Crystal & Symmetry & System & Theory & Remark & Result & experiment \\
\hline
AsBrNa$_4$ & I4/mmm & - & vdW-DF-C09 & without LO-TO splitting & top zone-centre optical mode 229 1/cm & - \\
ZrTi3O8 & P-4m2 & - & optB88-vdW & - & electron band mass 0.70 mₑ & - \\
VCl2 & C2/m & -2% biaxial strain in the (001) plane & LDA & doubtful & electron band mass 1.57 mₑ & - \\
GaInN$_2$ & R3m & -1% [0001] uniaxial strain & HSE06@PBE & - & calculated VBM–CBM gap 1.2 eV & In0.5Ga0.5N (alloy, wurtzite, P63mc): band gap 1.75 eV (film, 295 K, optical absorption) \\
Ga3PAs2 & I-4m2 & on the lattice of In3PAs2 & GFN1-xTB (tight binding) & - & bulk modulus K 27 GPa & - \\
Cu$_3$In$_2$O$_6$Y & C2/m & -1.2% [001] uniaxial strain & PBEsol & - & unit-cell parameter a 5.859 angstrom; lattice constant b 10.16 angstrom; lattice constant c 5.991 angstrom; D$_{calc}$ 5.913 g/cc; mean distance to the closest neighbouring atom 1.913 angstrom; minimum first-shell distance around In 2.189 angstrom & - \\
BaO$_6$PbZr$_2$ & P4/mmm & -2% [100] uniaxial strain & PBEsol & - & cell volume per atom 14 Å³ per atom & - \\
ordered Ba$_{0.5}$Ca$_{0.5}$ZrO$_3$ & P4/mmm & keeping the SrCaZr$_2$O$_6$ lattice & LDA & - & calculated VBM–CBM gap 3.3 eV & - \\
CdNb$_2$S$_7$Zn & C2 & - & PBE0@PBE & - & calculated VBM–CBM gap 2.3 eV & - \\
C$_5$GeSi$_4$ & I$\bar{4}$ & - & PBEsol & - & lowest ω$_{opt}$(Γ) (< 0 if imaginary) 276.4 1/cm; average electronic part of the relative permittivity 7.290; direction-averaged n(0) 2.700 & - \\
Hf$_4$S$_5$Se$_3$ & Cm & ordered, space group Cm, 50% unlike pairs & PBE+D3(BJ) & - & cell volume per atom 23 Å³ per atom & - \\
BiSbTe$_3$ & C2 & - & PBE & - & m$_h$* (harmonic average over directions) 0.522 mₑ & BiSbTe3 (R-3m): hole mass 0.14 m_e (single crystal, cyclotron mass, field normal to sample surface, p-type metallic sample, Shubnikov-de Haas oscillations) \\
Co4HfVSi4 & Cmmm & - & PBE & - & net magnetic moment μ 0.1 μB per atom & - \\
O$_6$Si$_2$Zr & C222 & - & SevenNet-l3i5 (machine-learned potential) & - & cell volume per atom 18 Å³ per atom & - \\
Cl$_4$PbSr & R$\bar{3}$m & +4.5% [11$\bar{2}$0] uniaxial strain & LDA & - & cell volume per atom 27 Å³ per atom & - \\
CdI$_2$ & - & 2D sheet & PBEsol & - & average in-plane Young's modulus of the sheet 24.75 N/m & - \\